Calculated properties

Q: What does PBE0 give for orthorhombic Na2FeO3 [Cmc2_1]?
A: The net spin moment is 0.00 Bohr magnetons per atom.

Q: What does PBE give for orthorhombic WTi2VO8 [Pmmm] (under uniaxial strain of -1% in the [100] direction)?
A: The net spin moment is 0.16 Bohr magnetons per atom.

Task: estimate the HSE06 result for orthorhombic TiVO4 [Imm2].
Answer: net spin moment 0.17 Bohr magnetons per atom

Q: What does PBE+U give for monoclinic LuV4Ag3O12 [C2/m]?
A: The net spin moment is 0.01 Bohr magnetons per atom.

Q: What does r2SCAN give for orthorhombic MnV3O6F2 [Amm2]?
A: The net spin moment is 0.67 Bohr magnetons per atom.

Q: What does PBE give for orthorhombic FePtPdNi [Pmmm]?
A: The net spin moment is 1.16 Bohr magnetons per atom.

Q: What does r2SCAN give for rhombohedral MnFeBr6 [R3] ((0001)-plane biaxial strain: +3.6%)?
A: The net spin moment is 0.12 Bohr magnetons per atom.

Task: estimate the rSCAN result for cubic LaCoO3 (pressure: 3 GPa).
Answer: net spin moment 0.00 Bohr magnetons per atom
Measurements on LaCoO3 (phase not stated) find a saturation moment per atom of 0.12 μB (10 K, tensile-strained epitaxial film on LSAT(110), magnetization curve).

Q: What does PBE give for cubic Mo4InSe8 [F-43m] (under uniaxial strain of -1.5% in the [110] direction) (remark: doubtful: the cells may differ in a second way, such as a distortion that only some of them made, so their differences needn't come from the stated change)?
A: The net spin moment is 0.06 Bohr magnetons per atom.

Q: What does PBE+U give for hexagonal Sr3Fe2WO9 [P6_3/mmc]?
A: The net spin moment is 0.00 Bohr magnetons per atom.

Q: What does PBE give for orthorhombic LaPdFeGe2 [F222] (-2.4% equibiaxial strain in (001), other strain components zero)?
A: The net spin moment is 0.00 Bohr magnetons per atom.

Q: What does PBE+U give for rhombohedral MgNiFe4O8 [R3m] (pressure: 6 GPa)?
A: The net spin moment is 0.86 Bohr magnetons per atom.
In experiments on MgNiFe4O8 (alloy, Fd-3m), the saturation moment per atom is 0.2132 μB (nanostructure, 5 K, SQUID saturation magnetization).

Q: What does PBE give for tetragonal CrN [I4/mmm] (+2.4% equibiaxial strain in (001), other strain components zero)?
A: The net spin moment is 0.00 Bohr magnetons per atom.

Task: estimate the PBEsol result for orthorhombic MnAg3 [Pmm2].
Answer: net spin moment 1.00 Bohr magnetons per atom

Task: estimate the r2SCAN result for Cu3Au-type VPt3.
Answer: net spin moment 0.32 Bohr magnetons per atom
In the lab, VPt3 (Pm-3m) shows a saturation moment per atom of 0.025 μB (4.2 K, high-field magnetization to 150 kOe).

Task: estimate the PBEsol result for orthorhombic K2CoTiO4 [Pmm2] (pressure: 8 GPa) (remark: doubtful).
Answer: net spin moment 0.03 Bohr magnetons per atom

Q: What does PBE give for tetragonal Nb4FeGe [P4/mcc]?
A: The net spin moment is 0.00 Bohr magnetons per atom.

Q: What does r2SCAN give for orthorhombic Li2CuO2 [Immm]?
A: The net spin moment is 0.20 Bohr magnetons per atom.
Experimentally, Li2CuO2 (Immm) has a saturation moment per atom of 0.198 μB (single crystal, in a saturating field, 1.45 K, pulsed-field magnetization to 60 T).

Task: estimate the PBEsol result for hexagonal MoReTe4 [P-6m2].
Answer: net spin moment 0.07 Bohr magnetons per atom

Q: What does PBE give for cubic Co4AlSiO8 [F-43m] (under uniaxial strain of -2.4% in the [111] direction)?
A: The net spin moment is 0.93 Bohr magnetons per atom.

Task: estimate the r2SCAN result for cubic CuHf [Pm-3m] (remark: doubtful).
Answer: net spin moment 0.00 Bohr magnetons per atom

Q: What does PBEsol give for tetragonal Pb3SnRu2O9 [P4/mmm] ((100)-plane biaxial strain: +1%)?
A: The net spin moment is 0.25 Bohr magnetons per atom.

Q: What does TPSS give for tetragonal LaMn2Ge2C [P4/mmm]?
A: The net spin moment is 0.22 Bohr magnetons per atom.

Q: What does PBEsol give for Ni3TeO6 [R3] (+2% biaxial strain in the (0001) plane)?
A: The net spin moment is 0.20 Bohr magnetons per atom.